First-principles data

[LAK] D022 TaAl3 in I4/mmm: volume = 16 Å³/atom; vs lab value: volume = 15.75 Å³/atom (293 K, diffraction)
[HSE12s] Pt4Au3 in R3: calculated band gap = 0.0 eV